Computed values

Task: estimate the DFT (r2SCAN) result for B2 LaMg (under uniaxial strain of +2% in the [001] direction, other dimensions fixed) (remark: without LO-TO splitting).
Answer: top zone-centre optical mode 195 cm⁻¹

Task: estimate the DFT (LDA) result for ZrCdO3 (#148) (remark: without LO-TO splitting).
Answer: top zone-centre optical mode 647 cm⁻¹

Q: What does DFT (PBEsol) give for TaBeSi (#194) (remark: without LO-TO splitting)?
A: The top zone-centre optical mode is 725 cm⁻¹.

Q: What does DFT (PBEsol) give for wurtzite ZnO (#186) (remark: without LO-TO splitting)?
A: The top zone-centre optical mode is 535 cm⁻¹.
In experiments on it, the highest zone-centre phonon is 552 cm⁻¹ (the silent B1 mode, at 10 K, by inelastic neutron scattering, on a single crystal).

Q: What does optB88-vdW give for Cu2La (#191) (remark: without LO-TO splitting)?
A: The top zone-centre optical mode is 191 cm⁻¹.

Q: What does DFT (PBE) give for rock-salt LiCl (Fm-3m) (remark: without LO-TO splitting)?
A: The top zone-centre optical mode is 168 cm⁻¹.
In experiments on LiCl (Fm-3m), the highest zone-centre phonon is 201 cm⁻¹ (film, far-infrared transmission).

Task: estimate the DFT (PBEsol) result for VTa3C2 (#156) (remark: without LO-TO splitting).
Answer: top zone-centre optical mode 679 cm⁻¹

Q: What does DFT (PBEsol) give for InBN2 (#115) ((001)-plane biaxial strain: -3%, cell clamped out of plane) (remark: without LO-TO splitting)?
A: The top zone-centre optical mode is 936 cm⁻¹.

Task: estimate the AM05 result for wurtzite MgS (remark: without LO-TO splitting).
Answer: top zone-centre optical mode 332 cm⁻¹
Experimentally, MgS (Fm-3m) has a highest zone-centre phonon of 240 cm⁻¹ (infrared spectroscopy).

Q: What does DFT (PBEsol) give for ceria (CeO2) (under an applied pressure of 2.5 GPa) (remark: without LO-TO splitting)?
A: The top zone-centre optical mode is 444 cm⁻¹.
Experimentally, CeO2 (fluorite, Fm-3m) at ambient pressure has a highest zone-centre phonon of 465 cm⁻¹.

Q: What does PET-OMAD-S (machine-learned potential) give for B1 KF (remark: without LO-TO splitting)?
A: The top zone-centre optical mode is 175 cm⁻¹.
In the lab, it shows a highest zone-centre phonon of 185.8 cm⁻¹.

Q: What does DFT (PBEsol) give for InBNAs (R3m) (on the lattice of InBNP) (remark: without LO-TO splitting)?
A: The top zone-centre optical mode is 1000 cm⁻¹.